Computed values

When Y2MgC2 (space group P-6m2, hexagonal) is calculated with PBEsol (remark: doubtful), the DOS near E_F (about ±0.2 eV) is 0.123 states/eV per atom.

We ran PBEsol on Pb2Si3C5 (space group R3m, rhombohedral) and found that its crystallographic density D_x is 7.035 g/cm3, its mean nearest-neighbour distance is 1.968 Å, its lattice parameter along the a axis is 3.318 Å, its lattice constant c is 41.50 Å and its mean distance d_avg of the 4 nearest atoms from the Pb site is 2.179 Å.

We ran PBEsol on Ni3Fe2Mn (space group P4/mmm, tetragonal) (+0.5% (001) biaxial strain) and found that its strain perpendicular to the (001) plane is -0.406 %.

When a sheet of TlGaSSe is calculated with PBEsol, the calculated minimum vertical band gap is 0.508 eV.

We ran MACE-MPA-0 (machine-learned potential) on SnMn2CoO6 (space group R3, rhombohedral) (remark: without LO-TO splitting) and found that its highest optical phonon frequency at Γ is 548 1/cm.

When CdZnSSe (space group P3m1) is calculated with CHGNet 0.3.0+D3(BJ) (machine-learned potential), the atomic volume is 23.9 Å^3/atom.

When InBAl2As4 (space group Pm, monoclinic) (-2.4% strain along [100], no Poisson relaxation) is calculated with rev-vdW-DF2, the m_h* (harmonic average over directions) is 0.185 m₀.

When CaTiO3 (space group Pm-3m) (on the lattice of PbTiO3) is calculated with PBEsol, the effective mass of electrons is 0.56 m₀.

We ran LDA on Ni3Sn2Sb2 (space group C2/m) and found that its shortest Ni–X distance (X in the first shell) is 2.477 Å and its distance from nickel to the furthest atom in its first coordination sphere is 2.818 Å.

When Ti2SnPb3O9 (space group P4mm, tetragonal) is calculated with SevenNet-l3i5 (machine-learned potential), the atomic volume is 14.5 Å^3/atom.

We ran PBEsol on CuMgO2 (space group P3m1, trigonal) (P3m1 chemical order, 25% hetero-pairs) and found that its lattice parameter along the a axis is 3.234 Å, its lattice constant c is 10.18 Å, its crystallographic density D_x is 4.318 g/cm3 and its mean nearest-neighbour distance is 1.948 Å.

We ran SCAN on ordered Hf0.5Zr0.5O2 (space group P-4m2, tetragonal) (uniaxially strained by +1% along [110]) and found that its effective mass of electrons is 0.89 m₀.

We ran PBEsol on cubic perovskite BaRuO3 (space group Pm-3m) and found that its magnetic moment per atom is 0.30 μ_B/atom. Experiment gives BaRuO3 (Pm-3m) a saturation moment per atom of 0.16 μB (3C cubic perovskite).

We ran PBEsol on ordered Hg0.75Zn0.25Se0.5Te0.25S0.25 (space group Pm, monoclinic) (+2% (001) biaxial strain) and found that its distance from tellurium to the furthest atom in its first coordination sphere is 2.773 Å and its strain perpendicular to the (001) plane is -1.788 %.

We ran PET-OMat-S (machine-learned potential) on Ru6Ge2Si (space group P-6, hexagonal) and found that its Voigt–Reuss–Hill shear modulus is 61.73 GPa, its Young's modulus (Voigt–Reuss–Hill average) is 169.0 GPa, its stiffness matrix element C11 is 272.1 GPa, its stiffness matrix element C12 is 210.5 GPa, its stiffness matrix element C13 is 160.3 GPa and its stiffness matrix element C33 is 323.7 GPa.

We ran PBE on Ni4Ag3In3 (space group P2/m) (+1.5% biaxial strain in the (100) plane) and found that its DOS near E_F (about ±0.2 eV) is 0.625 states/eV per atom, its strain energy per atom is 3.880 meV/atom and its ⟨σ_∥⟩ (tension positive) is 2.393 GPa.

When NbP (space group P-6m2) is calculated with PBE, the formation energy is -1.02 eV atom⁻¹.

We ran PBE on ordered Si0.5Ge0.5 (space group Imm2, orthorhombic) (+2% (001) biaxial strain) and found that its lowest zone-centre optic mode frequency (negative when imaginary) is 63.75 1/cm.

We ran PBEsol on a sheet of In2SeS and found that its effective mass of electrons is 0.21 m₀.

We ran PBEsol on alpha-V2Pb3O8 (space group C2, monoclinic) and found that its atomic volume is 14.9 Å^3/atom. In experiments on V2Pb3O8 (R-3m), the volume is 16.27 Å³/atom (diffraction).

When a sheet of GaTeCl is calculated with rSCAN, the valence band maximum below the vacuum level is 6.93 eV.

We ran HSE06@PBE on Zr3Si3N8 (space group R3, rhombohedral) (+1.6% strain along [0001], no Poisson relaxation) and found that its calculated bandgap is 3.76 eV.

We ran r2SCAN on In2O3 (space group R-3, rhombohedral) (+5.4% shear deformation between [0001] and [11-20]) and found that its effective mass of electrons is 0.21 m₀. Experimentally, unstrained In2O3 (Ia-3) has an electron mass of 0.3 m_e (crystalline).

When ZrGeO4 (space group Cmmm, orthorhombic) is calculated with PBE+U, the effective mass of electrons is 0.36 m₀.